Simulation summary

Crystal; Symmetry; System; measured; Method; Mean hole mass in HSE06 [mₑ]
Cu4In3AlSe8; P1, No. 1; -; -; HSE06 with spin-orbit coupling where it matters, averaged at 300 K, over all directions; 0.78
chalcopyrite CuGaS2; I-42d; -; hole mass 0.69 m_e (single crystal, Hall-effect analysis); HSE06 with spin-orbit coupling where it matters, averaged at 300 K, over all directions; 0.85
InAsSe; Pnma, No. 62; -; -; HSE06 with spin-orbit coupling where it matters, averaged at 300 K, over all directions; 0.59
MgMoN2; P63/mmc; -; -; HSE06 with spin-orbit coupling where it matters, averaged at 300 K, over all directions; 0.43
AgGa2AsSe2; I-4m2, No. 119; -; -; HSE06 with spin-orbit coupling where it matters, averaged at 300 K, over all directions; 0.41
Cd4Te3Se; P-43m, No. 215; -; -; HSE06 with spin-orbit coupling where it matters, averaged at 300 K, over all directions; 0.57
tetragonal barium tungstate; -; carriers: holes; -; HSE06 with spin-orbit coupling where it matters, averaged at 300 K, over all directions; 5.62
Ag2CdGeTe2Se2; C2, No. 5; -; -; HSE06 with spin-orbit coupling where it matters, averaged at 300 K, over all directions; 0.51